Within r2SCAN+SOC, the (100) facet of ordered PtGe$_{0.5}$Si$_{0.5}$ (Pmc2$_{1}$) (9.1 Å film) is found to have a surface energy γ of 1.4 J m-2. The (100) facet of BaPdP (I4$_{1}$md) (10.9 Å film) was studied in HSE06 (remark: doubtful: it includes the strain energy of another functional's geometry), where its surface energy γ equals 0.8 J m-2. The In$_\text{Ir}$ defect in L12 TiIr$_{3}$ (Pm-3m) (1 in 24) was studied in vdW-DF, where its average DOS within approximately ±0.4 eV of the Fermi level equals 0.701 states/eV per atom. The Sc$_\text{Pt}^{0}$ defect (site 3 of 3) in Sc$_{2}$Pt$_{4}$AlSi$_{3}$ (P-4m2) (40-atom cell) was studied in r2SCAN, where its average outward movement of the atoms coordinating the defect site equals 0.237 Å and its largest displacement of a host atom equals 0.677 Å. Within r2SCAN, the v$_\text{Mg}^{0}$ defect (site 3 of 3) in Mg$_{6}$VFeO$_{8}$ (P4/mmm) (32-atom cell) is found to have an average outward movement of the atoms coordinating the defect site of 0.111 Å and a largest displacement of a host atom of 0.149 Å. The (100) facet of Sr$_{2}$HfS$_{4}$ (Pbam) (7.3 Å film) was studied in PET-MAD-S 1.6 (machine-learned potential), where its surface energy γ equals 1.0 J m-2. In5Al3P3As5 (Pm) was studied in GW (G0W0@PBE), where its computed largest energy gap near the Fermi level equals 1.390 eV and its computed ε(lowest unoccupied) − ε(highest occupied) equals 1.390 eV. The (100) facet of BaRuP (P4/nmm) (6.0 Å film) was studied in PBEsol, where its electron work function equals 2.8 eV. The (100) facet of Sc$_{4}$CNO$_{2}$ (I4/mmm) (9.0 Å film) was studied in r2SCAN, where its electron work function equals 2.3 eV. Within PBEsol, BaSrMg$_{10}$Ni$_{4}$ (C2/m) is found to have a ΔE$_{f}$ of -0.1 eV atom⁻¹. Ti6PtGe2 (P-62m) was studied in r2SCAN, where its V/N equals 16 Å3/atom. Within optPBE-vdW, the (101) facet of TiCuSn$_{4}$ (P4/mcc) (8.4 Å film) (remark: doubtful: it includes the strain energy of another functional's geometry) is found to have a surface energy γ of 0.7 J m-2. Within r2SCAN, a (100)-oriented film of BaAg$_{2}$Ge$_{2}$ (about 9 Å thick) is found to have an electron work function of 3.7 eV. Within SCAN, the Sb$_\text{Se}$ defect (6-fold site) in Ge$_{2}$Se$_{3}$ (R-3m) (1 in 21) is found to have an average DOS within approximately ±0.4 eV of the Fermi level of 0.397 states/eV per atom. Within PBEsol, the (110) facet of FeCo$_{5}$ (P4/mmm) (10.4 Å film) is found to have an electron work function of 4.8 eV. Within r2SCAN+rVV10, the Pd$_\text{Pt}$ defect (next to 5 Al and 7 Pt) in Pt$_{5}$Al$_{3}$ (Pbam) (1 in 20) is found to have an average DOS within approximately ±0.4 eV of the Fermi level of 0.275 states/eV per atom. Within PET-OMat-S (machine-learned potential), TiCu$_{5}$Ag$_{3}$ (Imm2) is found to have a compression modulus of 113 GPa. Within OFR2, the V$_\text{Rh}^{0}$ defect in CdPtRh$_{2}$O$_{6}$ (Cmmm) (30-atom cell) is found to have an average DOS within approximately ±0.4 eV of the Fermi level of 0.698 states/eV per atom. The Cd$_\text{Mg}$ defect in MgTiGa$_{2}$ (P4/mmm) (1 in 8) was studied in PBEsol, where its ΔE$_{sub}$ equals 0.3 eV. Within rMS-RPBEl, the V$_\text{Fr}^{0}$ defect in FrLuO$_{2}$ (P6$_{3}$/mmc) (32-atom cell) (remark: doubtful: the moment doesn't fit the electron count, so bands are partly filled on this k-mesh) is found to have a total spin moment per cell of 0.890 μ_B and a highest spin moment of any atom of 0.055 μ_B. Within HSE06, V substituting for Se (site 2 of 2) in γ-GaSe (R3m) (1 in 14) (remark: doubtful) is found to have a computed largest energy gap near the Fermi level of 0.881 eV. Experiment gives undoped GaSe (R3m) a band gap of 2.1 eV (Photoluminescence). The V$_\text{P}^{0}$ defect (4-fold site) in Mo$_{2}$P$_{3}$ (P-6m2) (35-atom cell) was studied in v2-sregTM, where its average DOS within approximately ±0.4 eV of the Fermi level equals 0.314 states/eV per atom. The Na$_\text{Ti}$ defect in CsCl-type TiRu (12.5% Na) was studied in MS2, where its average DOS within approximately ±0.4 eV of the Fermi level equals 0.433 states/eV per atom. Within r2SCAN+D3(BJ), a neutral Sb vacancy in Cs4Cu2SbBi (Amm2) (32-atom cell) is found to have a total spin moment per cell of 0.987 μ_B and a highest spin moment of any atom of 0.035 μ_B. Within PBEsol, the (001) facet of VCr (Imma) (8.3 Å film) is found to have a surface energy γ of 3.2 J m-2. A 2D sheet of HfZrTi$_{2}$S$_{8}$ (C2/m) (1 layer) was studied in r2SCAN (remark: doubtful: it includes the strain energy of another functional's geometry), where its ΔE$_{f}$ equals -1.6 eV atom⁻¹. Within LDA, the Sn$_\text{Al}$ defect in Sr$_{4}$Al$_{6}$O$_{12}$S (I-43m) (1 in 12) (remark: doubtful: the moment doesn't fit the electron count, so bands are partly filled on this k-mesh) is found to have a computed largest energy gap near the Fermi level of 2.098 eV and a computed ε(lowest unoccupied) − ε(highest occupied) of 0.000 eV. Within r2SCAN, the (110) facet of TiPtAu (P4/nmm) (9.5 Å film) is found to have an electron work function of 4.7 eV. Within PET-OMat-S (machine-learned potential), the Li$_\text{Ag}$ defect in Co$_{2}$NiAg (I4/mmm) (1 in 9) is found to have a ΔE$_{sub}$ of -0.7 eV. The (010) facet of HfVO$_{4}$ (P2/c) (5.1 Å film) was studied in r2SCAN, where its ionization energy equals 5.6 eV. Within r2SCAN, titanium monosulfide (P6$_{3}$/mmc) is found to have an average DOS within approximately ±0.4 eV of the Fermi level of 0.617 states/eV per atom. Within PET-OMat-S (machine-learned potential), ZrZn$_{3}$ (P6$_{3}$/mmc) is found to have a ΔE$_{f}$ of -0.3 eV atom⁻¹.